Calculated properties

GGA-PBE run on NaIn [Pm-3m] (remark: doubtful) finished: energy relative to the C2/m phase = 17.76 meV atom⁻¹
GGA-PBEsol run on TiPBr, sheet, +3% uniaxial strain in its plane, at right angles to a shortest lattice vector, other dimensions held (remark: doubtful) finished: DOS within ~0.2 eV of EF = 0.176 states/eV per atom
r²SCAN run on hexagonal close-packed palladium finished: V/N = 15.0 Å3/atom; vs expt.: Pd (Fm-3m): volume = 14.71 Å³/atom (diffraction)
DFT-LDA run on ordered Sn0.5Ge0.25Si0.25 [Pmm2], +2% (001) biaxial strain finished: V/N = 27.5 Å3/atom
SevenNet-0 (machine-learned potential) run on CaYAsS [P4/mmm] finished: B0 = 60 GPa
HSE run on cubic strontium titanium oxide [Pm-3m], [110] axis strained by +2%, remaining dimensions unchanged finished: calculated direct gap Eg,dir = 3.592 eV; vs expt.: unstrained SrTiO3 (cubic perovskite, Pm-3m): smallest direct gap = 3.75 eV (Γ-Γ)
GGA-PBEsol run on ordered SnS0.5Te0.5 [Pm] finished: ρ = 5.663 g/cc, average nearest-neighbor distance = 2.770 Å, lattice parameter a = 4.442 Å, unit-cell parameter b = 4.235 Å, lattice constant c = 6.221 Å, interaxial angle β in the conventional cell = 95.70 °
GGA-PBE run on InGaSeTe [Ima2], +1.5% (001) biaxial strain finished: first-shell Te bond distance (max.) = 2.684 Å, strain component in the direction normal to (001) = -1.224 %
GGA-PBEsol run on PtSe2, sheet, on the lattice of ZrSe2 finished: E_vac − E_VBM = 5.72 eV
GW (G₀W₀@PBE) run on Ge4S7Se [R3m] (remark: doubtful: the step to a band edge, which was taken from another method's bands, may not hold here) finished: calculated direct gap Eg,dir = 0.772 eV
GLLB-SC run on ordered GaP0.875Sb0.125 [Cm], +3% uniaxial strain parallel to [010] finished: electron band mass = 0.17 m0
r²SCAN run on Hf2WMoN4 [C2/m] finished: E_form = -0.96 eV per atom